formula, space group, method, calculated energy band gap [eV], measured
Ag2BiO3, Pnna, HSE06, 0.00, "Ag2BiO3 (Pnn2): optical gap 1.25 eV (roughly, at an unstated temperature, by spectroscopic ellipsometry, on a polycrystal)"